Computed values

Q: What does optB88-vdW give for Co2NiSi6 (space group P-3m1) (P = 6 GPa)?
A: The density of states within about 0.2 eV of the Fermi level is 0.221 states/eV per atom.

Q: What does PBEsol give for PbCrO3 (space group Pm-3m) (fixed PbVO3 cell)?
A: The density of states within about 0.2 eV of the Fermi level is 0.614 states/eV per atom, the spin polarisation near the Fermi level is 99.97 % and the largest spin moment on one atom is 1.849 μB.
Experiment gives unstrained PbCrO3 (cubic perovskite, Pm-3m) an ordered moment of 2.1 μB (for Cr).

Task: estimate the PBEsol result for GePb7 (space group P-43m).
Answer: density of states within about 0.2 eV of the Fermi level 0.258 states/eV per atom

Task: estimate the LDA result for TaTiRe2 (space group P2/m) (-1% (001) biaxial strain).
Answer: density of states within about 0.2 eV of the Fermi level 0.512 states/eV per atom

Q: What does PBEsol give for RhFe (space group Pm-3m) (fixed CoFe cell)?
A: The density of states within about 0.2 eV of the Fermi level is 1.500 states/eV per atom, the mean Fermi velocity is 3.551 10⁵ m/s, the spin polarisation near the Fermi level is -27.82 %, the largest spin moment on one atom is 2.416 μB, the Drude plasma energy (mean over directions) is 8.440 eV and the resistivity times mean free path, ρλ (mean over directions) is 3.505 10⁻¹⁶ Ω m².
Experiment gives unstrained RhFe (Pm-3m) an ordered moment of 3.3 μB (for Fe, in the antiferromagnetic phase, by neutron diffraction).

Q: What does PBEsol give for RuFe (space group Cmmm) (P = 4 GPa)?
A: The density of states within about 0.2 eV of the Fermi level is 1.280 states/eV per atom, the mean Fermi velocity is 3.632 10⁵ m/s, the spin polarisation near the Fermi level is 4.22 % and the largest spin moment on one atom is 2.695 μB.

Q: What does WC give for BaPbNb2O6 (space group P4/mmm)?
A: The density of states within about 0.2 eV of the Fermi level is 0.295 states/eV per atom.

Task: estimate the LDA result for CeVO3 (space group Pm-3m).
Answer: density of states within about 0.2 eV of the Fermi level 1.678 states/eV per atom, spin polarisation near the Fermi level 69.06 % and largest spin moment on one atom 0.905 μB

Task: estimate the PW91+U result for BaCuF2Cl2 (space group R-3m) (remark: doubtful).
Answer: density of states within about 0.2 eV of the Fermi level 0.281 states/eV per atom and spin polarisation near the Fermi level -97.62 %

Q: What does r2SCAN+rVV10 give for TiPdSi4 (space group F222) (P = 20 GPa)?
A: The density of states within about 0.2 eV of the Fermi level is 0.491 states/eV per atom.

Q: What does rSCAN give for TaPtSe4 (space group P2/m)?
A: The density of states within about 0.2 eV of the Fermi level is 0.536 states/eV per atom.

Q: What does BLYP give for B2NSb (space group R3m)?
A: The density of states within about 0.2 eV of the Fermi level is 0.185 states/eV per atom and the mean Fermi velocity is 3.789 10⁵ m/s.

Task: estimate the r2SCAN result for NbWMoSi6 (space group Imm2) (at 8 GPa).
Answer: density of states within about 0.2 eV of the Fermi level 0.226 states/eV per atom

Task: estimate the PBE result for TiFe3O6 (space group R3) (+1% biaxial strain in the (0001) plane).
Answer: density of states within about 0.2 eV of the Fermi level 0.619 states/eV per atom, spin polarisation near the Fermi level -53.55 %, largest spin moment on one atom 3.630 μB, energy relative to the unstrained cell 1.636 meV/atom and mean in-plane stress, positive in tension 3.061 GPa

Q: What does LDA give for ZrGa3 (space group I4/mmm)?
A: The density of states within about 0.2 eV of the Fermi level is 0.295 states/eV per atom and the mean Fermi velocity is 7.138 10⁵ m/s.

Q: What does PBE give for CoGe2 (space group I4/mmm)?
A: The density of states within about 0.2 eV of the Fermi level is 0.571 states/eV per atom and the mean Fermi velocity is 4.970 10⁵ m/s.